* Si: the Si(001) surface with 1 C, 2 F and 1 H added, and 1 Si removed, structure bbf8d9: our DFT code (PBEsol) total energy change from the initial state 0.06 eV
* calcium cyanamide (CaCN2) (#166): an estimate of Eu²⁺'s light (r2SCAN+U ΔSCF and a learned potential's force constants, scaled to measurement) estimated photon energy of the 5d–4f luminescence of divalent europium 2.22 eV
* Cs3WO4F (#140): r2SCAN clamped-ion permittivity ε∞ computed with the r2SCAN functional 2.64
* cristobalite-like GeSe2 (I-42d): r2SCAN+rVV10 ΔHf -0.30 eV per atom; vs measured: GeSe2 (P21/c): formation enthalpy = -102 kJ/mol (by combustion calorimetry in fluorine)
* BeZnAl6As8 (F-43m), (110) surface: r2SCAN E_surf 0.72 J m-2
* Pb2Ti7SnO20 (lead titanium tin oxide) (#13): r2SCAN+rVV10 mass per unit volume 6.04 g/cm³, signed distance to the hull of all other phases (positive above) 17 meV per atom, cohesive energy per atom 6.12 eV per atom
* ZnTe grown at 700 °C (anion share 0.5) with P at a doping level of 10^17 cm⁻³: our DFT code (r2SCAN) (remark: in holes, at the solubility limit) log₁₀ of the upper limit on doping in cm⁻³ 19.71
* intermetallic LaPtCuSn2 (#129): r2SCAN ΔHf -0.70 eV per atom
* CsIrGe (P4/nmm): PBE volume 37.3 Å3/atom
* YFeC2 (yttrium iron carbide) (#38): r2SCAN net magnetization 0.00 μ_B/atom
* intermetallic AcPtInSn2 (#129): r2SCAN ΔHf -0.64 eV per atom
* CaNi (R-3m): r2SCAN ΔHf 0.15 eV per atom
* TlSe-type InGaSe2 (I4/mcm): r2SCAN+rVV10 volume 25.3 Å3/atom
* CaSnS2 (P21/c): HSE06 theoretical band gap 1.20 eV
* BaPtP (barium platinum phosphide) (#198), face: (1 1 0): r2SCAN, with faces that a learned potential relaxed and DFT didn't 5 nm particle formation energy from slabs optimized with a machine learning potential rather than DFT -1.081 eV per atom
* PbZrMo2S6 (P63/m): r2SCAN mass per unit volume 5.18 g/cm³, cohesive energy per atom 4.85 eV per atom
* La(OH)2Br (#11): r2SCAN self-trapping energy EST of a hole 0.47 eV, self-trapped hole (STH) level above Ev 1.70 eV
* ThCu2Si2 (thorium copper silicide) (#139), (112)-oriented surface: r2SCAN work function φ 4.32 eV
* ThRuP (thorium ruthenium phosphide) (#109): r2SCAN ΔHf -1.14 eV per atom
* PdTh2N2 (I4/mmm), (105) surface: r2SCAN (remark: perhaps lowered by a distortion) E_surf 0.84 J m-2
* rubidium calcium hydride (RbCaH3) (#221): r2SCAN net magnetization 0.00 μ_B/atom
* YAlF6 (yttrium aluminum fluoride) (#148), (10-10)-oriented surface: r2SCAN+rVV10 E_surf 1.04 J m-2
* Ga4As3Sb at +1.7% strain: VASP (HSE06, coarse mesh) log₁₀ of the direct e-e-h Auger–Meitner coefficient Cn -30.17 cm⁶/s, common logarithm of the Auger coefficient for the direct ehh process -27.35 cm⁶/s, intervalley separation from Γ to the lowest X or L valley 0.440 eV
* Ni7Cd2B7 (Pmmn): r2SCAN mass per unit volume 7.75 g/cm³, signed distance to the hull of all other phases (positive above) 19 meV per atom, cohesive energy per atom 5.07 eV per atom, density of states at the Fermi level 0.29 per eV per atom